β-LuAlB4 by r²SCAN → bulk modulus B 188 GPa
NaAg3Bi2O6 (P6322, no. 182) by a learned potential, harmonic, on a structure that the potential relaxed and DFT didn't → minimum optical mode frequency at Γ from a machine-learning force field (MLFF, imaginary modes negative) -27 1/cm, ML-potential frequency of the top Gamma-point phonon excluding the LO shift 650 1/cm, phonon ω_min over cell-doubling q (ML potential, < 0 if imaginary) -26 1/cm, most negative phonon frequency (MLIP, 0 if no imaginary modes) -27 1/cm, maximum phonon frequency (machine-learning potential) 650 1/cm
LiBO (Imma, no. 74) by PBE → enthalpy of formation -1.19 eV per atom
FeHPO4·H2O (P21, no. 4) by r2SCANh → r²SCANh bandgap E_g 3.10 eV, ΔE_g (smallest vertical gap minus band gap, r²SCANh) 0.00 eV
famatinite Cu3SbS4 by r2SCAN+rVV10 → net magnetic moment μ 0.00 μB/atom
FeGeAs2 (I-42d, no. 122) by r²SCAN → enthalpy of formation 0.04 eV per atom
ZrTiTaB6 (P63/mmc, no. 194) by r²SCAN → average volume per atom 9.3 Å³ per atom
K2AgTaS4 (Fddd, no. 70) by HSEsol → calculated band-gap energy 3.40 eV
Lu3Hf2Bi3 (P63/mcm) by r²SCAN → average volume per atom 25.1 Å³ per atom
ScPt2Ag (Fm-3m) by PBE → average volume per atom 17.1 Å³ per atom
LiMn4O8 (Cm) by r2SCAN+U+rVV10 → largest atomic magnetic moment 3.33 μ_B, volume magnetization μ_0M 0.00 T, E(lowest non-FM order) − E(FM) -11 meV per magnetic atom
LaCoAl3 (I4mm) by r²SCAN → theoretical density 4.76 g cm⁻³, energy relative to competing phases 154 meV/atom, E_coh 4.27 eV per atom, density of states at the Fermi level 0.40 per eV per atom
CdFeMo2O8 (I-4) by r2SCAN+U → energy relative to competing phases 42 meV/atom
Bi3O3(OH)S (P21/m, no. 11) by HSE06 → calculated direct band gap 2.32 eV
K2NiBr2Cl2 (I4/mmm, no. 139) by r2SCAN+rVV10 → largest atomic magnetic moment 1.51 μ_B, volume magnetization μ_0M 0.00 T, E(lowest non-FM order) − E(FM) -166 meV per magnetic atom
ReFeAl4 (Cmmm, no. 65) by r²SCAN → net magnetic moment μ 0.00 μB/atom
TiNiAs (Pnma, no. 62) by PBE → theoretical density 7.23 g cm⁻³, energy relative to competing phases -100 meV/atom, E_coh 5.11 eV per atom, density of states at the Fermi level 0.76 per eV per atom
KClO4·H2O (P1, no. 1), start: r²SCAN by G₀W₀@r2SCAN → G0W0-corrected r2SCAN minimum direct band gap 10.03 eV, E_g,dir − E_g (G0W0 on r2SCAN) 0.30 eV
MgCuIn (Pnma, no. 62) by r²SCAN → theoretical density 6.08 g cm⁻³, energy relative to competing phases 25 meV/atom, E_coh 2.77 eV per atom, density of states at the Fermi level 0.31 per eV per atom
Fe2O3 (C2/m) by r²SCAN → average volume per atom 10.9 Å³ per atom [observed: Fe2O3 (R-3c): volume = 10.06 Å³/atom (diffraction)]
KSi2BS6 (P1) by PBE with ACBN0's U's → mean Hubbard parameter U for the p states of the most electronegative anion (ACBN0) 4.5 eV
Na4TaO4Cl (P-1, no. 2) by PBE → theoretical density 4.13 g cm⁻³, E_coh 4.79 eV per atom
LuOI (P4/nmm, no. 129) by r2SCAN+D4 → net magnetic moment μ 0.00 μB/atom
NaCuTe (P63/mmc, no. 194) by r2SCAN+rVV10 → energy relative to competing phases 24 meV/atom